{"compound": "cubic RuMg2H6", "space_group": "Fm-3m", "method": "r2SCAN+rVV10", "formation energy [eV per atom]": -0.41}
{"compound": "orthorhombic NiRb2P2", "space_group": "Cmcm", "method": "r2SCAN", "formation energy [eV per atom]": -0.31}
{"compound": "trigonal Bi4GeTe7", "space_group": "P-3m1", "measured": "formation enthalpy -191 kJ/mol, or -0.165 eV/atom", "method": "rev-vdW-DF2", "formation energy [eV per atom]": -0.20}
{"compound": "orthorhombic ThCuRbTe3", "space_group": "Cmcm", "method": "r2SCAN+rVV10", "formation energy [eV per atom]": -1.16}
{"compound": "Cs2Mo3O10", "space_group": "C2/c", "measured": "formation enthalpy -3077 kJ/mol (monoclinic, powder, 298.15 K, solution calorimetry)", "method": "HSE06", "formation energy [eV per atom]": -2.06}
{"compound": "rhombohedral UNiCa2O6", "space_group": "R3", "method": "r2SCAN+U", "formation energy [eV per atom]": -2.99}
{"compound": "trigonal Al2Cs2Sb2O7", "space_group": "P-3m1", "method": "r2SCAN+rVV10", "formation energy [eV per atom]": -2.36}
{"compound": "LiAlF4", "space_group": "Pnc2", "method": "r2SCAN", "formation energy [eV per atom]": -3.63}